[HSE] tetragonal Pb2HfSnO6 in P4/mmm: computed smallest direct gap = 3.642 eV
[LDA (VWN)] In2GaAlS6 in P-6m2: computed smallest direct gap = 0.263 eV
[HSE] half-Heusler HfNiSi, +0.75% uniaxial strain along [001]: computed smallest direct gap = 1.559 eV
[HSE06@PBE] Ca2Pb in Fm-3m: computed smallest direct gap = 1.313 eV [experimental value: Ca2Pb (Pnma): band gap 0.46 eV (temperature dependence of resistivity)]
[GLLB-SC] zinc-blende AlP in F-43m, +1.6% biaxial strain in the (110) plane, other dimensions held: computed smallest direct gap = 4.258 eV [experimental value: unstrained AlP (cubic, F-43m): smallest direct gap 3.6 eV (4.2 K, at Γ point)]
[RPBE] beta-trisilicon tetranitride, +2.4% uniaxial strain along [11-20]: computed smallest direct gap = 4.641 eV [experimental value: unstrained Si3N4 (cubic spinel, Fd-3m): band gap 4.8 eV (powder, soft X-ray absorption and emission spectroscopy)]
[HSE06@PBE] rhombohedral K4CdP2 in R-3m, +2% uniaxial strain along [0001]: computed smallest direct gap = 1.701 eV
[GGA-PBE] trigonal CdZnSe2 in P3m1: computed smallest direct gap = 0.617 eV [experimental value: CdZnSe2 (alloy, F-43m): band gap 2.1 eV (experimental value quoted from Adachi's 2009 compilation)]
[HSE] trigonal ScInAlN3 in P3m1, -0.75% uniaxial strain along [11-20]: computed smallest direct gap = 2.914 eV
[LDA (VWN)] Li5Cl4Br in I4/mmm: computed smallest direct gap = 5.761 eV
[PBE+D3(BJ)] jadeite (NaAlSi2O6) in C2/c: computed smallest direct gap = 5.602 eV
[GW (G0W0@PBE)] orthorhombic LiNO2 in Imm2: computed smallest direct gap = 5.691 eV